Q: What does DFT-r2SCAN give for Ta49Si23 (P422)?
A: The volume is 16.1 A^3/atom.

Q: What does DFT-r2SCAN give for Ge3N4 (P31c)?
A: The volume is 12.5 A^3/atom.

Task: estimate the DFT-r2SCAN result for La2CdAs2P2 (P21).
Answer: volume 25.0 A^3/atom

Task: estimate the DFT-r2SCAN result for Sm2ReBC (Pnma).
Answer: volume 18.5 A^3/atom

Q: What does r²SCAN+rVV10 give for Cs12Mg11OsCl36 (P-31m)?
A: The volume is 27.1 A^3/atom.

Q: What does DFT-r2SCAN give for RaSi5PN9 (Cm)?
A: The volume is 11.8 A^3/atom.

Q: What does DFT-r2SCAN give for Ti19S20 (Cm)?
A: The volume is 15.2 A^3/atom.

Q: What does DFT-r2SCAN give for rock-salt InAs (Fm-3m)?
A: The volume is 23.0 A^3/atom.
Experiment gives InAs (F-43m) a volume of 27.79 Å³/atom (diffraction).

Task: estimate the DFT-r2SCAN result for PbNb2O6 (C2/c).
Answer: volume 13.2 A^3/atom
In the lab, PbNb2O6 (R3m) shows a volume of 13.62 Å³/atom (diffraction).

Task: estimate the DFT-r2SCAN result for ScAl4N5 (R3m).
Answer: volume 10.8 A^3/atom

Q: What does DFT-r2SCAN give for ReAu11Bi6Sb12Te6 (P-3)?
A: The volume is 26.4 A^3/atom.

Task: estimate the r²SCAN+rVV10 result for CsC4 (R-3m).
Answer: volume 22.6 A^3/atom

Q: What does r²SCAN+rVV10 give for InBi (P4/nmm)?
A: The volume is 30.5 A^3/atom.
In the lab, it shows a volume of 29.88 Å³/atom (diffraction).

Q: What does DFT-r2SCAN give for MnZn2P2 (P-3m1)?
A: The volume is 16.8 A^3/atom.

Q: What does r²SCAN+rVV10 give for Ni2Co2Se5 (P63/mmc)?
A: The volume is 16.2 A^3/atom.

Task: estimate the HSEsol result for HfNTe (C2/c).
Answer: volume 20.8 A^3/atom